## molybdenum monophosphide [P-6m2], +2.4% strain applied along the [1-100] axis
rVV10 results
remark: without LO-TO splitting
ω_max(Γ): 385 cm-1
experiment: unstrained MoP (P-6m2): highest zone-centre phonon = 409 cm⁻¹ (single crystal, Raman at room temperature)

## Ru2Sc3Al [P4/mmm], constrained to the MgSc3Ru2 lattice
DFT-r2SCAN results
(ρλ)_c: 13.32 10⁻¹⁶ Ω m²

## AlPS2TeSe [P1], 1:1 superlattice
PET-OMAD-S (machine-learned potential) results
mean atomic volume: 25.4 Å^3/atom

## CdLi2SiSe3Te [Cm]
DFT-HSE06 results
computed direct band gap: 2.493 eV

## double perovskite Ba2CdWO6 [Fm-3m]
G0W0+BSE results
lowest direct exciton binding energy: 1.014 eV
photon energy of the first optically allowed exciton resonance: 4.190 eV
index of refraction at 589 nm (excitons included): 2.246

## Ta3ZrVN5 [P3m1]
r2SCAN+SOC results
heat of formation: -1.31 eV per atom

## GeSi4C [Cm]
DFT-HSE06 results
frequency of the lowest Γ-point optical mode (negative values denote imaginary frequencies): 112.6 cm-1

## HgPdF6 [R-3]
r2SCAN+rVV10 results
computed energy gap: 2.11 eV

## Cu2YMg2 [I4/mmm]
DFT-HSE06 results
heat of formation: -0.15 eV per atom

## GaCdNi [Amm2]
HSE12s results
mean atomic volume: 17.0 Å^3/atom

## Zn3MgTe4 [P3m1]
DFT-PBEsol results
mean atomic volume: 29.2 Å^3/atom

## VNb6TaSe4 [I4mm]
r2SCAN+rVV10 results
remark: doubtful: it includes the strain energy of another functional's geometry
enthalpy of mixing ΔH_mix from the P4mm end members TaNb3Se2 and Nb3VSe2: 8.232 meV per atom